With r2SCAN+rVV10, we obtain for Sr3W2N6 (I4/mmm) a net spin moment of 0.0 Bohr magnetons per atom.

Calculations on Ca5Cu2N4 (P4/ncc) with DFT-r2SCAN yield a formation enthalpy of -0.8 eV per atom.

Calculations on Ba3TaAs3O (Pnma) with r2SCAN+rVV10 yield a calculated energy band gap of 1.3 eV.

With r2SCANh, we obtain for Zn16Ge15SiAs8P24 (P1) a formation enthalpy of -0.3 eV per atom.

Calculations on spinel Co3Se4 (Fd-3m) with DFT-r2SCAN yield a density of 6.58 g/cm³, an energy above the convex hull of competing phases of -18 meV/atom and a cohesive energy per atom of 3.80 eV per atom. In the lab, Co3Se4 (Fd-3m) shows a density of 6.17 g/cm³ (bornhardtite).

With r2SCAN+rVV10, we obtain for Cs4Ca3Cl10 (I4/mmm) a density of 3.03 g/cm³, an energy above the convex hull of competing phases of 1 meV/atom and a cohesive energy per atom of 3.99 eV per atom.

With DFT-r2SCAN, we obtain for a (001)-oriented PtBe8Ge7As16 surface (I-4) an E_surf of 1.1 J/m2.

Calculations on bismuth antimonate (P21/c) with r2SCAN+rVV10 yield a bulk modulus K of 95 GPa.

With r2SCAN+rVV10, we obtain for Tl2MgSiSe4 (I-42m) a density of 6.15 g/cm³, an energy above the convex hull of competing phases of -1 meV/atom and a cohesive energy per atom of 3.55 eV per atom.

With DFT-r2SCAN, we obtain for the (40-1) surface of ThTa2O7 (C2/m) an E_surf of 1.0 J/m2.

With DFT-r2SCAN, we obtain for a (11-22)-oriented V5P3N surface (P63/mcm) an E_surf of 1.3 J/m2.

Calculations on CaF2-type PtGa2 with r2SCAN+rVV10 yield a net spin moment of 0.0 Bohr magnetons per atom.

With DFT-r2SCAN, we obtain for GdMgCu4 (F-43m) a formation enthalpy of -0.2 eV per atom.

Calculations on selenium at the arsenic position in β-diarsenic tritelluride (R-3m) with the study of a defect in DD-RSH-CAM (with r2SCAN+rVV10's lattice and size correction) yield an E_C − E_D (DD-RSH-CAM) of 0.18 eV, a DD-RSH-CAM acceptor ionisation energy of the defect, measured from the valence band edge of 0.19 eV and a DD-RSH-CAM depth of the defect's deepest level from the nearer band edge of 0.18 eV.

With DFT-HSE06, we obtain for CaAl2Se4 (Fddd) a calculated direct band gap of 3.91 eV, a density of 3.84 g/cm³ and an energy above the convex hull of competing phases of -20 meV/atom.

With DFT-r2SCAN, we obtain for a (012)-oriented HfZrCoAs surface (P21/m) a work function φ of 3.9 eV.

With DFT-r2SCAN, we obtain for a (11-20)-oriented Hf2Os3Al surface (R-3m) (slab: large) a sulfur adsorption energy calculated with the r²SCAN functional of -2.85 eV.

With DFT-r2SCAN, we obtain for a (201)-oriented Cr3B2 surface (P4/mbm) (slab: large) an oxygen adsorption energy calculated with the r²SCAN functional of -1.58 eV.

Calculations on SrCa7Mg4O12 (P3m1) with revTPSS yield a net spin moment of 0.0 Bohr magnetons per atom.

Calculations on a (110)-oriented copper aluminium ditelluride surface (I-42d) with DFT-r2SCAN yield an E_surf of 0.4 J/m2.

With DFT-r2SCAN, we obtain for Nb3W5 (R3m) a G-modulus of 103 GPa and a Young's modulus of 273 GPa.

With the Hubbard-I limit (on PBEsol, with multiplets scaled to measurement), we obtain for Dy2MgSe4 (Fd-3m) a valence of the f ion in the Hubbard-I limit of 3 and an energy to transfer an electron from the valence band to the f shell (Hubbard-I) of 3.4 eV.

Calculations on Mg2Ga5 (I4/mmm) with DFT-r2SCAN yield a G-modulus of 36 GPa and a Young's modulus of 91 GPa.

With DFT-r2SCAN, we obtain for a (11-20)-oriented β-cuprous thiocyanate surface (R3m) an ionization potential of 5.0 eV. Experimentally, CuSCN (3-layer polytype, R3m) has an ionisation energy of 5.72 eV (film, nanostructure, synchrotron photoemission).